Calculated properties

Compound & Symmetry & System & experiment & Method & Remark & Result \\
\hline
Hf$_3$NbO$_8$ & Amm2 & - & - & GGA-PBE & - & computed E$_{gap}$ 0.0 eV \\
CsPbIF2 & P4/mmm & - & - & GGA-PBEsol & - & directionally averaged hole effective mass (harmonic mean) 0.262 m0 \\
ferroelectric orthorhombic HfO$_2$ & - & +3% biaxial strain in the (001) plane, other dimensions held & - & CHGNet 0.3.0 (machine-learned potential) & doubtful & strain-induced change in total energy 14.43 meV atom⁻¹; mean in-plane stress σ$_∥$ (positive = tensile) -0.326 GPa \\
Rb$_2$Cu$_2$Ti$_2$PN$_3$ & Fmm2 & - & - & PW91 & - & mean atomic volume 19 A^3/atom \\
MoPt2Si3 & Pmc21 & +2% biaxial strain in the (001) plane, other dimensions held & - & PET-OMAD-S (machine-learned potential) & - & strain-induced change in total energy 16.22 meV atom⁻¹; mean in-plane stress σ$_∥$ (positive = tensile) 8.515 GPa \\
GeSnO$_4$ & P2$_1$ & - & - & GGA-PBE & - & density ρ 4.161 g/cc; average nearest-neighbor distance ⟨d$_{NN}$⟩ 1.837 angstrom; cell parameter a 5.213 angstrom; b-axis length 4.890 angstrom; length of lattice vector c 7.993 angstrom; conventional unit cell angle β 90.14 degrees \\
HfMoN2 & P-6m2 & - & - & RPBE & - & heat of formation -0.7 eV/atom \\
Zr2CN & P4/mmm & +1.5% biaxial strain in the (100) plane & - & GGA-PBE & - & wavenumber of the lowest-lying optical phonon at the Brillouin zone centre (negative if imaginary) 199.8 cm^-1 \\
cotunnite-type SnCl$_2$ & - & +4.5% biaxial strain in the (100) plane, other dimensions held & - & vdW-DF & - & directionally averaged hole effective mass (harmonic mean) 1.964 m0; strain-induced change in total energy 13.93 meV atom⁻¹; mean in-plane stress σ$_∥$ (positive = tensile) 1.487 GPa \\
BaAg$_2$Se$_2$ & I4/mmm & - & - & WC & - & computed E$_g$ (direct) 0.787 eV \\
RbZnMnF6 & Imma & - & - & PBE+U & - & net magnetic moment μ 0.0 μB per atom \\
CoPd$_3$Ni$_2$ & C2/m & -4.5% uniaxial strain along [001], other dimensions held & - & EAM (force field) & - & strain-induced change in total energy 23.87 meV atom⁻¹; σ$_{uniaxial}$ (tensile > 0) -13.58 GPa \\
Al2O3 & P61 & - & Al2O3 (α, R-3c): density = 3.97 g/cm³ (theoretical density) & GGA-PBE & - & density ρ 2.717 g/cc; average nearest-neighbor distance ⟨d$_{NN}$⟩ 1.772 angstrom; cell parameter a 5.593 angstrom; length of lattice vector c 13.80 angstrom; average nearest-neighbor distance at the 3-coordinate O site 1.830 angstrom \\
Sm$_2$Fe$_9$Co$_6$Al$_2$ & R$\bar{3}$m & - & - & GGA-PBE & - & mean atomic volume 14 A^3/atom \\
HfTiN & Cmmm & -1% biaxial strain in the (010) plane & - & GGA-PBE & - & average DOS within approximately ±0.2 eV of the Fermi level 0.463 states/eV per atom; strain-induced change in total energy 3.835 meV atom⁻¹; mean in-plane stress σ$_∥$ (positive = tensile) -4.308 GPa \\
Pb$_2$ZrTiO$_6$ & Imm2 & - & - & LDA+U & - & wavenumber of the lowest-lying optical phonon at the Brillouin zone centre (negative if imaginary) -103.9 cm^-1 \\
Hf$_3$S$_4$Se$_2$ & P$\bar{3}$m1 & +0.75% shear strain between [0001] and [1-100] & - & HSEsol & - & computed E$_{gap}$ 0.7 eV \\
GaB$_3$N$_2$P$_2$ & P3m1 & - & - & GGA-PBEsol & - & directionally averaged hole effective mass (harmonic mean) 0.387 m0 \\
TiNbO$_4$ & I$\bar{4}$m2 & - & - & LDA & doubtful: it includes the strain energy of another functional's geometry & heat of formation -3.1 eV/atom \\
LuNi$_2$B$_2$Ge & I4/mmm & - & - & GGA-PBEsol & - & ρλ along the c-axis 11.04 10⁻¹⁶ Ω m² \\
TiZr$_2$O$_6$ & Immm & - & - & SevenNet-l3i5 (machine-learned potential) & - & heat of formation -3.1 eV/atom \\
Sb$_2$TiFeO$_6$ & Pmm2 & - & - & GGA-PBEsol & not the ground state & mean atomic volume 13 A^3/atom \\
Ge$_2$Si$_3$ & Imm2 & +1% uniaxial strain along [001] & - & r²SCAN & - & computed E$_{gap}$ 0.6 eV \\
Heusler MnPd$_2$Sb & Fm$\bar{3}$m & +1.6% uniaxial strain along [001], other dimensions held & unstrained MnPd2Sb (Fm-3m): ordered moment = 4.4 μB (for Mn, magnetic and neutron diffraction study) & LDA (VWN) & - & average DOS within approximately ±0.2 eV of the Fermi level 0.447 states/eV per atom; mean carrier speed at the Fermi energy 5.249 10⁵ m/s; spin polarization around the Fermi energy -18.20 %; maximum local spin moment 3.913 μ_B \\